HfSSe in C2/m, sheet, 1 layer; HSE06@PBE (remark: doubtful: the k-points may have missed a band edge, or a crossing of bands); computed energy band gap 1.71 eV
monoclinic Bi₂Sb₂STe₅ in Cm; HSE06@PBE; computed energy band gap 0.30 eV
CaNiPI in R3m, sheet, 2 layers; PBE; computed energy band gap 0.00 eV
monoclinic In₂GaAl₃P₃As₃ in Cm; r²SCAN+D3(BJ); computed energy band gap 1.75 eV
Pb₄S₃O, freestanding sheet; HSE06@PBE; computed energy band gap 1.54 eV
Ba2CaB2O6 in C2/m, (100) surface, 8.4 Å film; PBEsol; computed energy band gap 3.08 eV
orthorhombic TiGeSi in F222; BLYP; computed energy band gap 0.00 eV
tetragonal scandium aluminum nitride (ScAlN₂) in P4/mmm; HSE06; computed energy band gap 1.87 eV
Se3S in Im-3m; LDA; computed energy band gap 0.00 eV
rhombohedral Cd₃ZnS₂Se₂ in R3m; PBEsol; computed energy band gap 0.53 eV
zinc-blende GaP(110) surface, 3.8 Å slab; HSE06@PBE; computed energy band gap 2.56 eV; vs experimental value: bulk GaP (sphalerite, F-43m): band gap 2.35 eV (298 K)
ScCu2InO4 in P-3m1, (11-20) surface, 8.1 Å film; HSE06; computed energy band gap 1.68 eV
orthorhombic indium gallium phosphide (InGa₂P₃) in Cmc2₁; PBE; computed energy band gap 1.03 eV
trigonal Ga₂TeSe in P3m1, freestanding sheet, layer number N = 1; PBE+D3+SOC; computed energy band gap 0.95 eV; vs experimental value: GaTe0.5Se0.5 (alloy, monoclinic, C2/m): band gap 1.8 eV (nanostructure, photoluminescence)
Na2S in Fm-3m, (110) surface, 6.8 Å film; PBEsol; computed energy band gap 2.13 eV
calcium silicide (CaSi), (001) slab, around 10 angstroms thick, outermost calcium swapped out for barium; PBEsol; computed energy band gap 0.00 eV
PbSnSSe in Cm; PBE0 (remark: doubtful: the step to a band edge, which was taken from another method's bands, may not hold here); computed energy band gap 0.43 eV
rhombohedral InGaPAs(112̄0) surface in R3m, 6.2 Å slab; HSE06@PBE; computed energy band gap 1.11 eV
orthorhombic BN in Fmm2, freestanding sheet, layer number N = 1; HSE06; computed energy band gap 5.64 eV; vs experimental value: BN (hexagonal, P63/mmc): band gap 5.9 eV (monolayer, 298 K, approximate value)
monoclinic HfSiO₄ in P2; r²SCAN0; computed energy band gap 7.47 eV; vs experimental value: HfSiO4 (amorphous): band gap 6.0 eV
trigonal indium aluminum phosphide (InAl₂P₃) in P3m1, (112̄0) face, 7.9 Å slab; HSEsol; computed energy band gap 2.02 eV
RbO3Br in R3m; HSE06@PBE; computed energy band gap 5.36 eV
monoclinic MgSiO₃(100) surface in C2/m, 10.3 Å slab; PBEsol; computed energy band gap 3.18 eV; vs experimental value: bulk MgSiO3 (enstatite, Pbca): band gap 8.8 eV (300 K, normal-incidence specular reflectance)
rhombohedral Ga₅PAs₂Sb₂(112̄0) surface in R3m, 4.1 Å slab; LAK; computed energy band gap 1.66 eV